Simulation summary

Crystal & Symmetry & Case & Method & Cell volume per atom [A^3/atom] & observed \\
\hline
Na2LiSb & F-43m & - & MACE-MPA-0+D3(BJ) (machine-learned potential) & 21.6 & - \\
wolframite InTaO4 & P2/c & -1% uniaxial strain along [010] & r2SCAN & 12.0 & unstrained InTaO4 (P2/c): volume = 11.98 Å³/atom (diffraction) \\
CsLiS & P-6m2 & - & PBEsol & 26.4 & - \\
RbSnInBr4Cl2 & C2 & - & PET-MAD-S 1.6 (machine-learned potential) & 37.3 & - \\
Li2RaSiSe4 & I-42m & - & r2SCAN+SOC & 26.3 & - \\
wurtzite CdTe & - & +0.5% uniaxial strain along [0001] & PBEsol & 34.3 & unstrained CdTe (F-43m): volume = 34.01 Å³/atom (diffraction) \\
B3 CaTe & - & at 1.5 GPa & r2SCAN+rVV10 & 41.9 & CaTe (Fm-3m) at ambient pressure: volume = 31.93 Å³/atom (diffraction) \\
RbIO3 & Pmn21 & - & PBEsol & 18.0 & RbIO3 (Pm-3m): volume = 18.47 Å³/atom (diffraction) \\
WC-type ZrS & P-6m2 & - & PET-MAD-S 1.6 (machine-learned potential) & 18.1 & ZrS (P4/nmm): volume = 19.88 Å³/atom (diffraction) \\
Ca2LaNbO6 & R3 & at 4 GPa & CHGNet 0.3.0 (machine-learned potential) & 14.3 & - \\
Rb2CsRhF6 & Fm-3m & - & B1WC & 20.5 & - \\
pyrite-type GeN2 & - & +1% biaxial strain in the (001) plane & r2SCAN-L & 8.8 & - \\
ZrTe2S6 & C2/m & -1% biaxial strain in the (001) plane & r2SCAN+D3(BJ) & 24.0 & - \\
ZrNiCuAl & F-43m & +1.5% biaxial strain in the (001) plane & HSE06 & 14.7 & - \\
ErAu5 & F-43m & - & SevenNet-0 (machine-learned potential) & 19.9 & - \\
InAl2P2As & I-4m2 & -3.6% uniaxial strain along [110] & r2SCAN & 22.6 & - \\
Pt2Te & P63/mmc & +4.5% uniaxial strain along [1-100] & CHGNet 0.3.0 (machine-learned potential) & 20.0 & - \\
Cu3Ag & I4/mmm & - & EAM (force field) & 13.5 & - \\
Ti2ZrNi & P4/mmm & - & HSE06 & 16.5 & - \\
Cu2In & C2/c & - & r2SCAN & 14.8 & - \\
W & Ibam & - & r2SCAN & 16.3 & W (Im-3m): volume = 15.85 Å³/atom (diffraction) \\
La4SiSeS2 & P2/m & - & r2SCAN & 27.7 & - \\
Ga2AlNP2 & Imm2 & at 8 GPa & PBEsol & 15.5 & - \\
W2Ru3Ag3 & Amm2 & - & SCAN+rVV10 & 15.1 & - \\
Cs2K2Cd4As3P & Cm & - & PET-MAD-S 1.6 (machine-learned potential) & 31.8 & - \\
V7Al & Cmmm & - & N12 & 13.1 & - \\
Ag2CoSnS4 & I-42m & -1.6% biaxial strain in the (100) plane & r2SCAN & 22.3 & - \\
HfTi2Ga & P4/mmm & - & PBEsol & 16.9 & - \\
BaInSiF & P4/nmm & - & PBEsol & 23.0 & - \\
Pd2AuZn3 & P4/mmm & +1% biaxial strain in the (001) plane & PET-OMAD-S (machine-learned potential) & 14.3 & - \\
LuInW2O8 & P-3m1 & - & HSE06 & 19.8 & - \\
Ag6S2Se & I4/mmm & - & HSE06 & 20.7 & - \\